r²SCAN run on GaBiSrO₅ in C2/c finished: mean Bader charge (Sr) = 1.67 e, mean Bader charge (Bi) = 2.66 e, mean Bader charge (Ga) = 1.93 e, mean Bader charge (O) = -1.25 e
r²SCAN run on SrTeO4 in I41/a finished: mean electron effective mass = 0.51 electron masses
r²SCAN+rVV10 run on C₁₄H₂₂Cl₄N₄ in P1̄ finished: elastic constant (C24) = 4.9 GPa, elastic constant (C25) = 4.7 GPa, elastic constant (C26) = 4.5 GPa, elastic constant (C34) = 1.6 GPa, elastic constant (C35) = 2.2 GPa, elastic constant (C36) = 1.6 GPa
r²SCAN run on In₂MgAs₂ in P6₃/mmc finished: unscreened plasma energy of free electrons = 1.85 eV, least unscreened plasma energy over polarisations = 1.54 eV, lowest plasmon = 0.58 eV, interband onset = 1.14 eV, width of clear window above plasmon = 0.56 eV, sunlight absorbed by an opaque piece = 60 %
r²SCAN+rVV10 run on LaKTe₄ in P4/nbm finished: mean Bader charge (K) = 0.80 e, mean Bader charge (La) = 1.70 e, mean Bader charge (Te) = -0.63 e
r²SCAN with spin–orbit coupling run on Hf₁₅BaO₃₁ in P1 finished: r2SCAN gap with the coupling = 4.53 eV
r²SCAN run on Ir₃RhLa₂Si₄ in P4̄m2 finished: states at the Fermi level per eV per atom of its element (La 5d) = 0.69, states at the Fermi level per eV per atom of its element (La 4f) = 0.093, states at the Fermi level per eV per atom of its element (Rh 4d) = 0.30, states at the Fermi level per eV per atom of its element (Ir 5d) = 0.46, states at the Fermi level per eV per atom of its element (Si 3p) = 0.39
r²SCAN run on YPd2Au4 in I4/mmm (remark: metallic, and in good metals electrons carry most of the heat) finished: bulk over shear modulus = 4.03, longitudinal sound speed = 3.66 km/s, transverse sound speed = 1.58 km/s, mean sound speed = 1.79 km/s, Debye temperature = 202 K, minimum lattice thermal conductivity = 0.54 W/(m K)
r²SCAN shifted to the HSE06 gap run on V₃Ca₅O₁₂F in P1̄ finished: refractive index at long wavelengths = 1.90, electronic permittivity = 3.61, refractive index at 589 nm = 1.94, birefringence at long wavelengths = 0.024, birefringence at 589 nm = 0.026, Abbe number = 32
r²SCAN run on CsNaNpCl6 in P-31c, 237Np Mössbauer spectrum finished: isomer shift against NpAl2 (Np) = -5 mm/s
r²SCAN shifted to the HSE06 gap run on Ta₃NpK₂O₁₂ in R3̄m finished: refractive index at 589 nm (across c) = 2.10, refractive index at 589 nm (along c) = 2.12
r²SCAN run on Bi₃Au₈La in R3m finished: field gradient Vzz (La) = -1.96 ×10²¹ V/m², field gradient's asymmetry (La) = 0.00, quadrupole coupling size (La) = 9.76 MHz, highest NQR line (La) = 2.09 MHz
r²SCAN run on Pd8Au3 in C2/m finished: states at the Fermi level per eV per atom of its element (Pd 4d) = 1.40, states at the Fermi level per eV per atom of its element (Au 5d) = 0.34
HSE06 run on MnLaO₃ in R3̄c finished: calculated band gap = 0.00 eV [measured: MnLaO3 (orthorhombic perovskite, Pnma): band gap = 1.3 eV]
r²SCAN run on C15 Co₂Zr in Fd3̄m finished: net magnetic moment = 0.68 μB per atom
r²SCAN run on GaBa in Pnma finished: quadrupole coupling size (Ga) = 34.4 MHz, highest NQR line (Ga) = 17.2 MHz
r²SCAN run on AuCuNbTi in P4mm (remark: metallic, and in good metals electrons carry most of the heat) finished: bulk over shear modulus = 3.25, longitudinal sound speed = 4.81 km/s, transverse sound speed = 2.25 km/s, mean sound speed = 2.53 km/s, Debye temperature = 300 K, minimum lattice thermal conductivity = 0.82 W/(m K)
r²SCAN run on AlIrRuV in F4̄3m finished: states at the Fermi level = 0.64 per eV per atom
r²SCAN shifted to the HSE06 gap run on Ba₃ZnB₅O₁₄P in Pmn2₁ finished: refractive index at long wavelengths = 1.67, electronic permittivity = 2.80, refractive index at 589 nm = 1.69, birefringence at long wavelengths = 0.023, birefringence at 589 nm = 0.024, Abbe number = 72 [measured: size of the birefringence = 0.033 (single crystal, at 1064 nm, minimum deviation)]
r²SCAN+rVV10 shifted to the HSE06 gap run on ZnBeTe2 in Cm finished: refractive index at 589 nm (along b) = 2.82, refractive index at 589 nm (at 20° from c) = 2.84, refractive index at 589 nm (at 48° from a) = 2.87
HSE06 run on InMn₂O₅ in Cmcm finished: sizes of the largest moments within atomic spheres (Mn) = 3.06 μB
r²SCAN run on Sn₂Pd₆Se in P6̄2m finished: nearest neighbours (Pd–Se) = 2.62 Å, nearest neighbours (Pd–Sn) = 2.65 Å
r²SCAN run on PtCu2Zn4 in I4/mmm finished: resistivity times mean free path along worst axis = 17.9 ×10⁻¹⁶ Ω m²
r²SCAN+rVV10 run on PbCaBa₂Se₄ in P2/m finished: energy above hull = 33 meV/atom, cohesive energy = 4.49 eV/atom, density = 5.50 g/cm³, formation energy with spin-orbit coupling = -1.886 eV/atom